RuO2 (P42/mnm) (-1.2% biaxial strain parallel to (001)) was studied in PET-MAD-S 1.6 (machine-learned potential), where its volume equals 10.2 Å³/atom. In the lab, unstrained RuO2 (P42/mnm) shows a volume of 10.46 Å³/atom (diffraction). HfZrO4 (Pc) (+1% uniaxial strain along [001], other dimensions held) was studied in DFT-PBE, where its calculated band gap equals 3.91 eV. Within DFT (LDA), MgHgS2 (R3m) (-2.4% uniaxial strain parallel to [11-20]) is found to have a volume of 23.2 Å³/atom. LaO (Fm-3m) was studied in MS2, where its density of states within about 0.2 eV of the Fermi level equals 0.477 states/eV per atom and its mean Fermi velocity equals 7.395 10⁵ m/s. Within DFT-PBE, Tl3ClBr2 (P-6m2) (-1.2% biaxial strain parallel to (0001)) is found to have a lattice constant a of 4.531 Å, a lattice constant c of 12.41 Å, a density of 6.084 g/cm³, a mean distance to the nearest neighbour of 3.318 Å, a shortest distance from Cl to its first shell of neighbours of 3.270 Å and a longest distance from Cl to its first shell of neighbours of 3.270 Å. A 2D form of SnO was studied in RPBE, where its electron affinity equals 2.30 eV. Within DFT-PBEsol, rutile IrO2 is found to have a density of states within about 0.2 eV of the Fermi level of 0.468 states/eV per atom. Within PET-OMAD-S (machine-learned potential), TaVN2 (P-6) (-2% biaxial strain in the (0001) plane) is found to have a volume of 10.0 Å³/atom.